First-principles data

1. Ru2RhCo [P2/m, monoclinic], applied [100]–[010] shear of +3.38%: DFT-LDA mean distance to the nearest neighbour 2.553 Å, shortest distance from Rh to its first shell of neighbours 2.553 Å, longest distance from Rh to its first shell of neighbours 2.629 Å
2. Sr2ZrTiO6 [Pmm2, orthorhombic]: MACE-MPA-0 (machine-learned potential) volume 13.8 Å³ per atom
3. rhombohedral perovskite potassium metaniobate: GGA-PBEsol lowest optical phonon at the zone centre (negative if imaginary) 179.3 cm⁻¹, mean electronic relative permittivity 5.548, long-wavelength refractive index (mean over directions) 2.355, birefringence (extraordinary less ordinary index) -0.088; vs experiment: KNbO3 (Amm2): electronic permittivity = 4.5 (single crystal, at 1060 nm, square of refractive index at 1.06 um), refractive index = 2.3; KNbO3 (orthorhombic, Amm2): size of the birefringence = 0.1323 (single crystal, at 1064 nm)
4. strontium aluminum niobate [P4/mmm, tetragonal]: GGA-PBEsol (remark: doubtful) hole mass (harmonic mean over directions) 1.239 m_e
5. sodium metaniobate [R3m, rhombohedral], (0001) plane strained biaxially by -0.75%: GGA-PBE (remark: doubtful) mean distance to the nearest neighbour 2.022 Å, shortest distance from O to its first shell of neighbours 1.890 Å
6. wurtzite magnesium telluride, (0001) plane strained biaxially by -1.5%: HSE06@PBE computed smallest direct gap 3.287 eV; vs experiment: unstrained MgTe (β, wurtzite, P63mc): band gap = 3.49 eV (direct)
7. 4H-Ge [P63/mmc]: CHGNet 0.3.0 (machine-learned potential) volume 23.9 Å³ per atom; vs experiment: Ge (Fd-3m): volume = 22.64 Å³/atom (298 K, diffraction)
8. Ba3GeS4 [Pm-3m, cubic]: GGA-PBE computed smallest direct gap 1.372 eV
9. Na2BiSbO6 [R3, rhombohedral], (0001) plane strained biaxially by +0.5%: PBE0@PBE computed band gap 3.82 eV
10. LiCa2LaTi4O12 [I4/mmm, tetragonal]: AM05 (remark: doubtful: it includes the strain energy of another functional's geometry) formation energy -3.16 eV per atom
11. aluminum orthotantalate [C2/c, monoclinic], (001) plane strained biaxially by +1.5%: GGA-PBEsol longest distance from Al to its first shell of neighbours 1.825 Å, strain normal to the (001) plane -1.660 %
12. 2H ε-gallium monoselenide: r²SCAN+D3(BJ) electron effective mass 0.13 electron masses; vs experiment: GaSe (phase not stated): electron mass = 0.17 m_e (in the basal plane, direct-gap conduction band minimum)
13. GeSi2N4 [Pm, monoclinic], (001) plane strained biaxially by +1.6%: GFN1-xTB (tight binding) electron effective mass 0.83 electron masses
14. rock salt gallium mononitride [Fm-3m, cubic], +1.6% uniaxial deformation along [111]: HSE06@PBE computed smallest direct gap 3.187 eV; vs experiment: unstrained GaN (wurtzite, P63mc): band gap = 3.4 eV (at Γ)
15. IrNi3CuAl5 [P4mm, tetragonal]: GGA-PBEsol density of states within about 0.2 eV of the Fermi level 0.305 states/eV per atom
16. Nb2CoCuSn2 [P3m1, trigonal]: PET-OMat-S (machine-learned potential) (remark: without LO-TO splitting) highest zone-center phonon 225 cm⁻¹
17. Ce4AuCdCu2 [Pmmm, orthorhombic]: GGA-PBE density 9.156 g/cm³, mean distance to the nearest neighbour 2.962 Å, lattice constant a 4.270 Å, lattice constant b 6.465 Å, lattice constant c 6.550 Å, mean distance from the Cd site to its 12 nearest neighbours 3.314 Å
18. β-quartz silicon(IV) oxide, (0001) plane strained biaxially by -3%: PBE0@PBE computed band gap 8.19 eV; vs experiment: unstrained SiO2 (hexagonal, P3121): band gap = 8.9 eV (direct)
19. IrCo2 [P-3m1], -1.2% uniaxial strain along [0001]: DFT-LDA (remark: not the ground state) density of states within about 0.2 eV of the Fermi level 1.410 states/eV per atom, mean Fermi velocity 3.160 10⁵ m/s, spin polarisation near the Fermi level -11.04 %, largest spin moment on one atom 1.311 μB, energy relative to the unstrained cell 2.757 meV/atom, uniaxial stress, positive in tension -6.267 GPa
20. rhombohedral BaTiO3 [R3m], +1.5% biaxial strain in the (0001) plane: WC computed band gap 2.34 eV; vs experiment: BaTiO3 (P4mm): band gap = 3.3 eV (n-type)
21. fluorite TiO2 [Fm-3m]: DFT-LDA hole mass (harmonic mean over directions) 0.577 m_e; vs experiment: TiO2 (anatase, I41/amd): hole mass = 0.8 m_e (298 K)
22. MnFePd [I4mm, tetragonal], applied [001]–[100] shear of +1.2%: MACE-MPA-0 (machine-learned potential) (remark: doubtful: it relaxed to a cell whose proportions differ from the given one's by over 8%) energy relative to the unstrained cell 0.558 meV/atom, shear stress 1.077 GPa
23. ordered Sn0.5Ge0.5Se [Pmc21, orthorhombic], (001) plane strained biaxially by -1.5%: rev-vdW-DF2 electron effective mass 0.21 electron masses
24. vacancy-ordered double perovskite cesium hexachlorotellurate(IV): r2SCAN meta-GGA lowest optical phonon at the zone centre (negative if imaginary) 46.51 cm⁻¹, mean electronic relative permittivity 3.121, long-wavelength refractive index (mean over directions) 1.766, birefringence (extraordinary less ordinary index) 0.000